First-principles data

| Crystal | Space group | System | Method | Remark | Result | expt. |
|---|---|---|---|---|---|---|
| CaSrF4 | #166 | (0001)-plane biaxial strain: +3% | B3LYP | - | calculated smallest valence-to-conduction band gap at the same k-point 9.366 eV | - |
| ZnSiN2 | P-6m2 | - | DFT-LDA | without LO-TO splitting | highest Γ-point phonon frequency 755 cm-1 | - |
| NbAlO4 | #115 | constrained to the ScNbO4 lattice | GGA-PBEsol | - | nearest-neighbor distance averaged over all atoms 1.934 Å; average of the 4 shortest interatomic distances from the Al site 1.940 Å | - |
| Ir3In | Pm-3m | - | GGA-PBEsol | - | polycrystalline Poisson's ratio ν (Hill average) 0.345; vL (polycrystal) 4.657 km/s; transverse acoustic velocity vT in polycrystalline form 2.262 km/s; θD from the mean sound velocity 305.4 K | - |
| Ru3NbO8 | #148 | uniaxially strained by -3.6% along [1-100] | GFN1-xTB (tight binding) | - | mean atomic volume 10 A^3/atom | - |
| ZrHfGeN | R3m | +3% uniaxial strain along [0001], other dimensions held | DFT-LDA | - | N(E) within ~0.2 eV of EF 0.401 states/eV per atom; average vF 6.255 10⁵ m/s | - |
| GeO2 | P-3m1 | - | PBE+D3(BJ) | - | energy relative to the rutile phase 141.9 meV per atom | - |
| ZrPbO3 | #99 | - | GGA-PBE | - | mean atomic volume 15 A^3/atom | ZrPbO3 (Pbam): volume 14.25 Å³/atom (300 K, diffraction) |
| NbLaO4 | #4 | - | GGA-PBEsol | - | heat of formation -3.2 eV/atom | - |
| wurtzite AlP | - | - | DFT-LDA | - | mean atomic volume 20 A^3/atom | - |
| Ni3PtSi4 | #36 | - | PET-OMAD-S (machine-learned potential) | - | mean atomic volume 13 A^3/atom | - |
| MgZn3O4 | I-42m | +2.4% biaxial strain in the (001) plane | GGA-PBEsol | - | strain-induced change in total energy 3.465 meV per atom; mean in-plane stress σ∥ (positive = tensile) 2.034 GPa | - |
| Ag3LiCl4 | #12 | (001)-plane biaxial strain: +1.5% | PET-MAD-S 1.6 (machine-learned potential) | - | mean atomic volume 21 A^3/atom | - |
| ZnSiPAs | R3m | - | r²SCAN | - | electronic DOS g(EF) 0.208 states/eV per atom; average vF 4.415 10⁵ m/s | - |
| Pb2SSe | #156 | - | HSE | - | calculated smallest valence-to-conduction band gap at the same k-point 1.693 eV | PbS0.5Se0.5 (alloy, Fm-3m): band gap 0.33 eV (300 K) |
| InScN2 | #8 | - | r²SCAN | - | hole effective mass (harmonic mean over directions) 0.656 m_0 | - |
| Hf2CaSr2O7 | #107 | constrained to the Sr2CaTi2O7 lattice | GGA-PBE | - | hole effective mass (harmonic mean over directions) 1.305 m_0 | - |
| TaNb3As2P2 | Cm | - | DFT-LDA | doubtful: it includes the strain energy of another functional's geometry | heat of formation -0.9 eV/atom | - |
| α-GaF3 | - | - | optB88-vdW | - | single-crystal elastic constant C13 52.96 GPa; single-crystal elastic constant C33 148.2 GPa; single-crystal elastic constant C44 70.71 GPa; polycrystalline Poisson's ratio ν (Hill average) 0.195; vL (polycrystal) 5.235 km/s; transverse acoustic velocity vT in polycrystalline form 3.222 km/s | - |
| L12 InAg3 | - | uniaxially strained by +3% along [001] | GGA-PBE | doubtful: the k-mesh, or the interpolation on it, may be too coarse | density ρ 9.567 g/cm³; nearest-neighbor distance averaged over all atoms 2.953 Å; minimum first-shell distance around In 2.953 Å; maximum distance from In to its first-shell neighbors 3.020 Å; average strain perpendicular to the loading direction -1.418 % | - |
| C | - | sheet, -3% biaxial strain in its plane | GGA-PBE | doubtful | WF 4.3 eV | - |
| Mg3Zn3SSe5 | P3m1 | on the lattice of Cd3Zn3SSe5 | RPBE | - | conduction-band effective mass 0.17 m_0 | - |
| ZnCd3S2Se2 | #156 | - | RPBE | doubtful: it includes the strain energy of another functional's geometry | heat of formation -0.6 eV/atom | - |
| LiKO8Cl2 | #166 | under 5 GPa | GGA-PBEsol | - | calculated VBM–CBM gap 5.9 eV | - |